1. AgKGeF6 (space group F-43m): PBE+D3(BJ) ΔHf -2.25 eV atom⁻¹
2. InNi4Mn2Sb (space group R-3m), +0.5% biaxial strain in the (0001) plane: DFT (PBE) net magnetization 1.04 μB per atom
3. wurtzite BeTe (space group P6_3mc), +0.75% biaxial strain in the (0001) plane: GW (G0W0 from PBEsol) calculated bandgap 3.02 eV [measured: unstrained BeTe (zincblende, F-43m): band gap = 2.7 eV]
4. TiCa2SiO6 (space group P4/mmm), -0.75% uniaxial strain along [001]: MACE-MPA-0 (machine-learned potential) cell volume per atom 10.5 Å³ per atom [measured: unstrained TiCa2SiO6 (Fm-3m): volume = 10.17 Å³/atom (diffraction)]
5. ordered AlP0.5As0.5 (space group Cm), +0.8% biaxial strain in the (001) plane: DFT (PBE) maximum first-shell P–neighbour separation r_max 2.415 Å, strain perpendicular to the (001) plane -0.400 %
6. GeSi2 (space group P3m1): PET-OMAD-S (machine-learned potential) cell volume per atom 20.8 Å³ per atom
7. ordered K0.5Na0.5H (space group P4/mmm), +3% shear strain between [110] and [001]: HSE06@PBE calculated bandgap 3.46 eV
8. HfSiO4 (space group P-4m2): HSE06 hybrid DFT calculated bandgap 3.92 eV [measured: HfSiO4 (amorphous): band gap = 6.0 eV]
9. AlB4Sb5 (space group R3m): DFT (PBEsol) average DOS within approximately ±0.2 eV of the Fermi level 0.134 states/eV per atom
10. ordered CoGe0.5Si0.5 (space group P4/mmm): PET-OMat-S (machine-learned potential) cell volume per atom 11.7 Å³ per atom
11. Al2S3 (space group P-3m1), on the lattice of Al2Se3: PBE+D3(BJ) nearest-neighbor distance averaged over all atoms 2.424 Å, average distance from the S site to the atoms in its nearest-neighbour shell 2.524 Å
12. BaO (space group P4/nmm), on the lattice of PbO: rev-vdW-DF2 (remark: without LO-TO splitting) highest Γ-point phonon frequency 464 cm^-1 [measured: unstrained BaO (Fm-3m): highest zone-centre phonon = 146 cm⁻¹ (infrared TO mode)]
13. MoTi (space group Pmm2): PET-MAD-S 1.6 (machine-learned potential) cell volume per atom 16.2 Å³ per atom
14. Co5Rh2Ru2Ta3 (space group Pmm2), -1.5% biaxial strain in the (001) plane: r2SCAN+rVV10 average DOS within approximately ±0.4 eV of the Fermi level 0.844 states/eV per atom
15. La2O2Te (space group I4/mmm): DFT (PBEsol) cell volume per atom 21.6 Å³ per atom [measured: volume = 22.26 Å³/atom (diffraction)]
16. ordered Si0.5Ge0.5 (space group Cm), -1.5% uniaxial strain along [100]: Tersoff (force field) elastic strain energy 2.117 meV per atom, stress along the uniaxial loading direction (positive for tension) -2.106 GPa
17. SnMgAs2 (space group R3m): DFT (PBEsol) a-axis length 4.286 Å, c 20.76 Å, crystal density 4.417 g/cc, nearest-neighbor distance averaged over all atoms 2.580 Å, shortest center-to-vertex distance in the Sn coordination polyhedron 2.539 Å, maximum first-shell Sn–neighbour separation r_max 2.718 Å
18. NaSbSeTe, isolated sheet: DFT (PBEsol) electron affinity 4.29 eV
19. W3Mn3Pt2 (space group P-6m2), -3% biaxial strain in the (11-20) plane: DFT (PBE) average DOS within approximately ±0.2 eV of the Fermi level 0.852 states/eV per atom, elastic strain energy 34.35 meV per atom, ⟨σ∥⟩ (tension positive) -13.16 GPa
20. Ge2Si3C3Sn2 (space group R3m): DFT-LDA cell volume per atom 15.7 Å³ per atom
21. Cu2VGe (space group P4/mmm): r2SCAN meta-GGA average DOS within approximately ±0.2 eV of the Fermi level 0.505 states/eV per atom, mean magnitude of the group velocity on the Fermi surface 3.394 10⁵ m/s
22. Lu3ScV4O16 (space group C222): PBE+U net magnetization 0.00 μB per atom
23. CsSc2CrF10 (space group Pmma): PBE+U a-axis length 8.095 Å, unit-cell edge length b 7.570 Å, c 6.845 Å
24. ordered Co3Ge0.5Si0.5 (space group P4/mmm): DFT (PBE) calculated bandgap 0.00 eV
25. Cr6Cd4O13 (space group I-43m): r2SCAN meta-GGA maximum site-projected spin moment 2.860 Bohr magnetons
26. ordered MoSe1.75S0.25, isolated sheet, +1% biaxial strain in its plane: PW91 me* 0.53 m_e
27. A-type Y2O3 (space group P-3m1): DFT (PBEsol) (remark: without LO-TO splitting) highest Γ-point phonon frequency 505 cm^-1 [measured: Y2O3 (Ia-3): highest zone-centre phonon = 592 cm⁻¹ (powder, Raman)]
28. PbGe2 (space group P-6m2): DFT (PBE) cell volume per atom 29.8 Å³ per atom
29. Heusler MnCo2Ti (space group Fm-3m), +3.6% shear strain between [110] and [001]: DFT (PBE) average DOS within approximately ±0.2 eV of the Fermi level 0.487 states/eV per atom, mean magnitude of the group velocity on the Fermi surface 2.946 10⁵ m/s, spin polarization P close to the Fermi level 60.05 %, maximum site-projected spin moment 3.115 Bohr magnetons, elastic strain energy 5.272 meV per atom, τ 3.729 GPa
30. double perovskite FeCrLa2O6 (space group R-3): MACE-MPA-0 (machine-learned potential) (remark: not the ground state; without LO-TO splitting) highest Γ-point phonon frequency 561 cm^-1
31. ordered AlSe0.5S0.5 (space group P-3m1): PBE+D4 cell volume per atom 22.9 Å³ per atom
32. ScSbSe2Te (space group R3m): GW (G0W0 from PBE) calculated direct band gap 0.802 eV